DFT results

r2SCAN meta-GGA predicts that the (110) surface of LiCuO [I4/mmm] has a specific surface energy of 0.46 J m-2. r2SCAN+rVV10 gives Li4SrAs2 [R-3m, rhombohedral] a shear modulus of elasticity of 36 GPa and an E of 83 GPa. HSE06 hybrid DFT predicts that Ba2Te3 [P-1, triclinic] has a theoretical energy gap of 1.45 eV. r2SCAN meta-GGA gives Li3Zn2SbO6 [C2/m, monoclinic] a net magnetic moment μ of 0.00 μB/atom. AFQMC on cohesion (with the RPA's size correction) gives CuCd2GaTe4 [I-42m, tetragonal] an atomisation energy per atom calculated with AFQMC of 2.72 eV per atom and a ratio of the correlation contribution to the total cohesive energy of 49 %. HSE06, with r2SCAN's spin-orbit correction gives As2TeSe2 [C2/m, monoclinic] a theoretical absorber band gap in the cell of 0.93 eV. In the lab, As2TeSe2 (amorphous) shows an optical gap of 1.0 eV (298 K, photon energy where absorption coefficient is about 8 cm-1, optical transmission). r2SCAN, for one domain at 0 K gives LaRhTe [F-43m, cubic] an absolute value of the piezoelectric charge constant d33 along the c axis of 0.0 pC/N. r2SCAN meta-GGA predicts that La2SnTe [I41/amd] has a net magnetic moment μ of 0.00 μB/atom. r2SCAN meta-GGA gives Sc4Cu2O [I4/mmm] a calculated density of 4.45 g/cm^3, an energy relative to the most stable decomposition products of 140 meV/atom, an E_coh of 4.81 eV per atom and a DOS at EF of 1.00 per eV per atom. r2SCAN meta-GGA gives BaNi2Sb4 [Fddd, orthorhombic] a net magnetic moment μ of 0.00 μB/atom. r2SCAN meta-GGA gives HfTi3N [Pm-3m, cubic] a shear modulus of elasticity of 77 GPa and an E of 200 GPa. r2SCAN+rVV10 gives chalcopyrite ZnSnAs2 [I-42d] a theoretical min. direct gap of 0.35 eV. As measured, it has a band gap of 0.7 eV (polycrystal, thermal gap from Arrhenius slope of high-temperature conductivity). HSE06 hybrid DFT predicts that Na6CeO5 [I4mm] has a theoretical energy gap of 4.08 eV. DFT (PBEsol) gives Bi5Ir2O12 [C2/m] a net magnetic moment μ of 0.00 μB/atom. r2SCAN+DMFT at 600 K with a fixed double counting predicts that Fe3Co4Ge2 [P-3m1, trigonal] has a share of the density of states projected onto magnetic ions at the poorer gap edge in dynamical mean-field theory (0 if there is no gap or a wide band sets it) of 0.00 % and a mean long-time local moment on iron in dynamical mean-field theory of 2.34 μ_B. r2SCAN+rVV10 gives SiH [P-3m1, trigonal] a shear modulus of elasticity of 20 GPa and an E of 47 GPa. r2SCAN meta-GGA predicts that AlB2-type YB2 [P6/mmm, hexagonal] has a ΔHf of -0.64 eV per atom. r2SCAN meta-GGA gives a Rb2HgSnSe4(110) slab [I-42m, tetragonal] (remark: may be polar) a specific surface energy of 0.69 J m-2. r2SCAN+rVV10 gives CsDyCdSe3 [Cmcm] an average volume per atom of 31.0 Å^3/atom. Experimentally, it has a volume of 31.00 Å³/atom (153 K, diffraction). r2SCAN meta-GGA predicts that wurtzite InP [P63mc, hexagonal] has a shear modulus of elasticity of 34 GPa and an E of 87 GPa. In the lab, InP (F-43m) shows a shear modulus of 33 GPa and a Young's modulus of 89 GPa. r2SCAN meta-GGA gives a L10 FePd(110) slab a work function φ of 4.50 eV. r2SCAN meta-GGA gives the (0001) surface of InSiSe3 [P-31m] a specific surface energy of 0.03 J m-2. PBEsol+DMFT at 600 K with a fixed double counting, paramagnetic gives orthorhombic PdSi a PM-state E_gap (DMFT) of 0.0 eV, a DMFT mass enhancement of 1.02, a Sommerfeld parameter γ per f.u. in dynamical mean-field theory (DMFT) of 1.1 mJ/(mol K²), a largest instantaneous local magnetic moment along one axis from DMFT of 0.77 μ_B and a largest long-lived local moment along one axis in paramagnetic DMFT of 0.02 μ_B. As measured, it has a band gap of 0 eV (B31, a metal, no gap). r2SCAN+U gives NiTeO4 [P21/c, monoclinic] a calculated density of 6.29 g/cm^3 and an energy relative to the most stable decomposition products of -55 meV/atom.